Calculated properties

Q: What does PET-OMat-S (machine-learned potential) give for Al6N5As [P31m, no. 157]?
A: The bulk modulus is 155 GPa.

Measurements on unstrained Sb2Se3 (orthorhombic Pbnm, Pnma) find a highest zone-centre phonon of 213.3 cm⁻¹ (single crystal, Raman spectroscopy).
Task: estimate the rVV10 result for antimonselite (antimony(III) selenide) (-1% biaxial strain in the (010) plane) (remark: without LO-TO splitting).
Answer: top optical phonon 204 cm⁻¹

Q: What does r2SCAN give for Cu2MgGeTe4 [I-4]?
A: The volume is 28.5 Å³ per atom.

Q: What does PET-MAD-S 1.6 (machine-learned potential) give for B3Al2P2Sb3 [R3m]?
A: The elastic constant C44 is 51.66 GPa, the Poisson's ratio (Hill average) is 0.226, the Vickers hardness (empirical estimate) is 9.257 GPa, the longitudinal speed of sound in a polycrystal is 6.220 km/s, the transverse speed of sound in a polycrystal is 3.702 km/s and the elastic Debye temperature is 456.7 K.

Task: estimate the PBEsol+SOC result for AlCe3N [Pm-3m, no. 221].
Answer: net moment 0.31 μB per atom

Q: What does PBEsol give for GeSi11 [P-4m2, no. 115]?
A: The bulk modulus is 92 GPa.

Task: estimate the PBEsol+D3(BJ) result for Zn5Ag [P-62m, no. 189].
Answer: volume 13.7 Å³ per atom

Q: What does PBEsol+DMFT give for Ga2FeSe4 [P-42m, no. 111] (remark: not the ground state)?
A: The largest lasting moment of a d shell in the paramagnet is 3.800 μB and the largest instantaneous moment of a d shell is 3.836 μB.

Task: estimate the r2SCAN result for YCdRbBr3Cl3 [P1, no. 1].
Answer: energy of formation -2.03 eV per atom

Task: estimate the GFN1-xTB (tight binding) result for 4H-metallic silver [P6_3/mmc, no. 194] (-1% biaxial strain in the (0001) plane).
Answer: energy relative to the unstrained cell 1.609 meV/atom and mean in-plane stress, positive in tension -1.413 GPa

Task: estimate the mTASK result for Cd3Mg2Se3Te2 [R3m, no. 160].
Answer: hole mass (harmonic mean over directions) 0.417 m_e

Task: estimate the r2SCAN+D3(BJ) result for Ge3N4 (trigermanium tetranitride) [I-43d, no. 220].
Answer: volume 11.2 Å³ per atom